Simulation summary

Within GGA-PBE, Na3LiBr4 in Pm-3m is found to have a S-wave velocity of the polycrystalline material of 1.962 km/s and a Θ_D (elastic) of 218.9 K.
tetragonal PbTiO3 was studied in GGA-PBEsol, where its S-wave velocity of the polycrystalline material equals 2.418 km/s and its Θ_D (elastic) equals 343.9 K. When it is measured, the Debye temperature is 337 K (polycrystal, calorimetric, specific heat).
BaAlGeH in No. 156 (+1.6% uniaxial strain along [0001]) was studied in GGA-PBEsol, where its S-wave velocity of the polycrystalline material equals 2.863 km/s and its Θ_D (elastic) equals 341.0 K.
tetragonal SiS2 in I-42d (-4.5% biaxial strain in the (001) plane) was studied in GGA-PBEsol, where its S-wave velocity of the polycrystalline material equals 2.979 km/s and its Θ_D (elastic) equals 356.6 K.
CdTe in Cmc21 was studied in GGA-PBEsol, where its S-wave velocity of the polycrystalline material equals 1.528 km/s and its Θ_D (elastic) equals 157.5 K. When CdTe (sphalerite, F-43m) is measured, the Debye temperature is 163 K (0 K). When CdTe (zincblende, F-43m) is measured, the transverse speed of sound is 1.7 km/s (300 K).
Within GGA-PBEsol, wurtzite ZnS (+0.5% uniaxial strain along [0001]) is found to have a S-wave velocity of the polycrystalline material of 2.841 km/s and a Θ_D (elastic) of 353.2 K. Measurements on unstrained ZnS (F-43m) find a transverse speed of sound of 2.78 km/s (from the shear modulus and density). Measurements on unstrained ZnS (phase not stated) find a Debye temperature of 315 K.
Within GGA-PBEsol, B2NAs in P-4m2 (+2% biaxial strain in the (100) plane) is found to have a S-wave velocity of the polycrystalline material of 5.820 km/s and a Θ_D (elastic) of 890.5 K.
Ba4S3O in Pm-3m was studied in LDA, where its S-wave velocity of the polycrystalline material equals 2.515 km/s and its Θ_D (elastic) equals 271.5 K.